* V4CuTe8 (#216): HSE06 density of states within about 0.4 eV of the Fermi level 0.218 states/eV per atom, spin polarisation near the Fermi level -27.18 %, largest spin moment on one atom 1.986 μB
* Cd3Hg3S2Te4 (#156): r²SCAN bulk modulus 44 GPa
* VMnCo4Ga2 (#166), R-3m order with 100% unlike pairs: PET-OMat-S (machine-learned potential) volume 12 Å³/atom
* A15 V3Pd (#223): PET-OMAD-S (machine-learned potential) volume 13 Å³/atom; vs measured: volume 14.07 Å³/atom (diffraction)
* Fe6Co2Pt3Ni (#38): EAM (force field) volume 12 Å³/atom
* SrAlGe (#187): PBEsol (remark: without LO-TO splitting) top optical phonon 357 cm-1
* SrIr2B2 (#70): r²SCAN computed band gap 0.0 eV
* Nb11Mo (#71): r²SCAN volume 18 Å³/atom
* V3Cr5 (#123), +2% biaxial strain in the (110) plane: rSCAN density of states within about 0.2 eV of the Fermi level 0.610 states/eV per atom
* Ba2CaRuSe6 (#87), +2.4% biaxial strain in the (001) plane: SevenNet-0 (machine-learned potential) volume 29 Å³/atom
* Ir3Al (#140), at 10 GPa: PBEsol volume 14 Å³/atom
* SNF3 (#62), at 4 GPa: r2SCAN+D3(BJ) computed band gap 4.9 eV